First-principles data

- TaTi3Si3Ge in Pmm2, indium dopant on a germanium site, 1-in-4 replacement: r²SCAN+rVV10 density of states within about 0.4 eV of the Fermi level 0.536 states/eV per atom
- Pd4GeSi3 in Pm, Sb substituting for Si (site 2 of 3), under -3% of biaxial strain in the (010) plane (on the ordered crystal's own axes), 16.7% Sb: revPBE density of states within about 0.4 eV of the Fermi level 0.299 states/eV per atom
- Ti2HfCN2 in Imm2: DFT (PBEsol) formation energy -1.6 eV per atom
- NaAlSi in P4/nmm, Ga substituting for Si, 1 in 8: DFT (PBEsol) substitution energy 0.2 eV
- CdZnO2 in P3m1, N substituting for O (site 2 of 8), 12.5% N: TPSS (remark: doubtful: the moment doesn't fit the electron count, so bands are partly filled on this k-mesh) calculated gap between filled and empty levels 0.000 eV
- Hf3TiO8 in Immm: CHGNet 0.3.0 (machine-learned potential) volume 12 Å³ per atom
- TaNbP2 in Cm, (010) surface, 8.3 Å film: r2SCAN meta-GGA (remark: doubtful: it includes the strain energy of another functional's geometry) surface energy 2.9 J/m²
- manganese thiophosphate (MnPS3), neutral antisite phosphorus on the manganese sublattice in a sheet, 30-atom simulation cell: HSE03 (remark: not the ground state) net spin moment of the cell 24 μB, largest spin moment on one atom 4.442 μB
- BiScSeTe2, neutral antisite selenium on the tellurium sublattice (next to 2 Bi and 1 Sc) in a sheet, 20-atom simulation cell: HSE06 hybrid DFT calculated widest gap near the Fermi level 1.284 eV, calculated gap between filled and empty levels 1.284 eV
- K5Sr2As3 in I4/mmm: PET-OMat-S+D3(BJ) (machine-learned potential) (remark: without LO-TO splitting) highest zone-center phonon 156 cm⁻¹
- dialuminum trisulfide (Al2S3) in R-3c: r2SCAN meta-GGA volume 17 Å³ per atom
- In2AlP2As(010) in Cm, 10.3 Å thick film: SCAN electron affinity 4.1 eV
- spinel CdIn2O4 in Fd-3m: SevenNet-l3i5 (machine-learned potential) volume 14 Å³ per atom; vs lab value: volume 13.75 Å³/atom (diffraction)
- dyscrasite (Ag3Sb) in Pmm2, zinc dopant on a silver site (site 3 of 3), 1-in-24 replacement: PET-OMat-S (machine-learned potential) substitution energy 0.1 eV
- Ca3CoTiO6 in R-3c: rigid-ion Morse (force field) shear modulus (Hill average) 56.50 GPa, Young's modulus (Hill average) 145.3 GPa, elastic constant C11 180.5 GPa, elastic constant C12 93.00 GPa, elastic constant C13 50.70 GPa, elastic constant C33 273.8 GPa
- Sn2S3Se in P21/m, two-dimensional (2D) nanosheet, layer number N = 1: r²SCAN+D3(BJ) cleavage energy 0.3 J/m²
- ferrite (elemental iron), (111) surface, 4.9 Å thick film: DFT (PBE) surface energy 2.7 J/m²; vs lab value: Fe (α (bcc), Im-3m): mean surface energy 2.2 J/m²
- KFe2As2 in I4/mmm: DFT (PBEsol) density of states within about 0.2 eV of the Fermi level 0.839 states/eV per atom, spin polarisation near the Fermi level -64.94 %, largest spin moment on one atom 0.824 μB
- InScSe3 in P63/mmc, chlorine dopant on a selenium site (3-fold site), dopant: Cl, 16.7%: DFT (PBEsol) lattice constant a 4.263 Å, lattice constant c 16.25 Å, mean distance from the doped site to its 3 nearest neighbours 2.461 Å, change in volume per atom -2.056 %
- H4FeO2Cl2 in C2/m: HSE06 hybrid DFT (remark: doubtful) calculated widest gap near the Fermi level 3.461 eV
- VWCN in R3m, (11-20) surface, 9.0 Å film: r²SCAN+rVV10 work function 4.5 eV
- SnSi5 in P3m1, neutral missing silicon atom (site 1 of 5), 24-atom simulation cell: r²SCAN+rVV10 calculated gap between filled and empty levels 0.000 eV
- AlVTe4 in P2/m, sheet, 2 layers: PBE+D3(BJ) cleavage energy 0.6 J/m²
- diaspore-type HGaO2(010), 6.0 Å thick film: DFT (PBEsol) surface energy 1.1 J/m²